First-principles data

tetragonal Cr₄YP₂ (P4₂/mnm) by r2SCAN => atomic volume 15.3 A^3/atom
rhombohedral silica (R32) by r2SCAN => atomic volume 19.1 A^3/atom; vs experiment: SiO2 (P3221): volume = 13.03 Å³/atom (diffraction)
tetragonal potassium yttrium tetrafluoride (I4₁/amd) by PBE => atomic volume 15.5 A^3/atom; vs experiment: KYF4 (P32): volume = 16.39 Å³/atom (293 K, diffraction)
tetragonal TaCaBaKO₅ (P4/nmm) by PBE => atomic volume 16.3 A^3/atom
orthorhombic GaCu₅Li₃Ge₃ (Imm2) by r2SCAN => atomic volume 13.0 A^3/atom
CsTlF4 (P21/c) by r²SCAN+rVV10 => atomic volume 18.9 A^3/atom
rhombohedral CrAl₂GaO₆ (R3) by r²SCAN+U => atomic volume 9.1 A^3/atom
monoclinic Fe₂AgCsTe₄ (P2) by r²SCAN+rVV10 => atomic volume 35.2 A^3/atom
As3SeS5I (P1) by r²SCAN+D4 => atomic volume 29.2 A^3/atom
cubic lanthanum sesquicarbide (I4̄3d) by r²SCAN+rVV10 => atomic volume 17.0 A^3/atom; vs experiment: volume = 17.14 Å³/atom (diffraction)
trigonal Ir₂CaP₂ (P3₂21) by PBE => atomic volume 18.2 A^3/atom; vs experiment: volume = 17.74 Å³/atom (diffraction)
triclinic K₂Ni₃O₈ (P1̄) by r²SCAN+U => atomic volume 14.5 A^3/atom
monoclinic ScCs₃SiS₅ (C2/m) by HSE06 => atomic volume 35.6 A^3/atom
orthorhombic Mo₂VSi₆ (Fmmm), no spin by r2SCAN => atomic volume 13.1 A^3/atom
monoclinic Si₉O₂₀H₄ (C2) by r²SCAN+rVV10 => atomic volume 11.8 A^3/atom
LiZn2InSe4 (Pc) by r2SCAN => atomic volume 24.4 A^3/atom
orthorhombic cesium hexafluoroniobate (Cmcm) by PBE => atomic volume 35.1 A^3/atom; vs experiment: CsNbF6 (R-3): volume = 18.22 Å³/atom (diffraction)
CaRe3B4 (P63/m) by r2SCAN => atomic volume 11.1 A^3/atom
orthorhombic CdHg₂Se₂Cl₂ (I2₁2₁2₁) by PBE => atomic volume 30.3 A^3/atom
tetragonal BaTl₄Te₃ (I4/mcm) by r²SCAN+rVV10 => atomic volume 34.8 A^3/atom
tetragonal sodium sulfate (I4̄2m) by PBE => atomic volume 16.7 A^3/atom; vs experiment: Na2SO4 (Cmcm): volume = 12.57 Å³/atom (diffraction)
NaNO (P-1) by r²SCANh => atomic volume 11.5 A^3/atom
orthorhombic TaMgLiO₄ (Imma) by r2SCAN => atomic volume 11.3 A^3/atom
trigonal yttrium(III) telluride (P3̄1m) by PBE => atomic volume 38.2 A^3/atom